HfTi2C3 in P3m1 by HSE → formation energy per atom -0.72 eV atom⁻¹
RbCdSbCl6 in P312 by GGA-PBEsol → formation energy per atom -1.26 eV atom⁻¹
InB4As5 in Imm2 by GGA-PBEsol → formation energy per atom 0.11 eV atom⁻¹
Ti2Ga in Immm by rSCAN (remark: doubtful: it includes the strain energy of another functional's geometry) → formation energy per atom -0.41 eV atom⁻¹; vs experiment: Ti2Ga (P63/mmc): formation enthalpy -117 kJ/mol (powder, 298 K, direct synthesis calorimetry)
La2PdPt in Amm2 by GGA-PBEsol → formation energy per atom -0.94 eV atom⁻¹
Ga3Ge in Fm-3m by PET-OMat-S (machine-learned potential) → formation energy per atom 0.11 eV atom⁻¹
Mg4MnSe2Te3 in Imm2 by r²SCAN (remark: not the ground state) → formation energy per atom -1.11 eV atom⁻¹
Ba6GeO8 in Fm-3m by HSE → formation energy per atom -2.39 eV atom⁻¹
TiW3N4 in P-6m2 by PET-OMAD-S (machine-learned potential) → formation energy per atom -0.76 eV atom⁻¹
Pt2CuAl in Pmmm by HSE → formation energy per atom -0.84 eV atom⁻¹
YCoSi in P4/nmm by optB88-vdW → formation energy per atom -0.75 eV atom⁻¹
LiC in Immm by WC → formation energy per atom 0.11 eV atom⁻¹; vs experiment: formation enthalpy -14.2 kcal/mol for Li2C2 (orthorhombic)
Li3PO4 in P-43m by revTPSS → formation energy per atom -2.26 eV atom⁻¹; vs experiment: Li3PO4 (orthorhombic): formation enthalpy -2092 kJ/mol
Ti2Pt in I4/mmm by r²SCAN → formation energy per atom -0.77 eV atom⁻¹
ordered Sr0.5Ca1.5HgGe in P-4m2 by SCAN → formation energy per atom -0.69 eV atom⁻¹
LiHfPtGa in F-43m by r²SCAN+rVV10 → formation energy per atom -0.91 eV atom⁻¹
Cu7Te in Fm-3m by PET-MAD-S 1.6 (machine-learned potential) → formation energy per atom 0.18 eV atom⁻¹
VTaNbC3 in P4mm by r²SCAN → formation energy per atom -0.63 eV atom⁻¹
YCuSnS3 in P2_1/m by r²SCAN → formation energy per atom -1.24 eV atom⁻¹
Sc2ZrN3 in I4/mmm by HSE → formation energy per atom -2.05 eV atom⁻¹
PbSiC in Cm by r²SCAN+SOC → formation energy per atom 0.59 eV atom⁻¹
Mo4Ir3Pt in Cmm2 by optPBE-vdW → formation energy per atom -0.35 eV atom⁻¹
LuInB2O6 in R-3 by PBEsol+D3 (remark: doubtful: it includes the strain energy of another functional's geometry) → formation energy per atom -2.66 eV atom⁻¹
Sc4RuAg3 in P4/mmm by PET-OMat-S (machine-learned potential) → formation energy per atom -0.39 eV atom⁻¹
Sc2GaP in Cmcm by HSE → formation energy per atom -1.18 eV atom⁻¹
LiZrIn6 in P4/mmm by r²SCAN → formation energy per atom -0.25 eV atom⁻¹
Ta2Rh2In in I4/mmm by GGA-PBEsol → formation energy per atom -0.41 eV atom⁻¹
Sc3SnC in Pm-3m by PBEsol+SOC (remark: doubtful: it includes the strain energy of another functional's geometry) → formation energy per atom -0.86 eV atom⁻¹
NaAu2Cl3 in I4/mmm by r²SCAN → formation energy per atom -0.66 eV atom⁻¹
KTlGe in P-6m2 by HSE (remark: doubtful: it includes the strain energy of another functional's geometry) → formation energy per atom -0.02 eV atom⁻¹
ordered Cd0.5Hg0.25Zn0.25Te0.25Se0.5S0.25 in Pm by SevenNet-l3i5 (machine-learned potential) → formation energy per atom -0.49 eV atom⁻¹
Mg2In in P-62m by rSCAN (remark: doubtful: it includes the strain energy of another functional's geometry) → formation energy per atom -0.14 eV atom⁻¹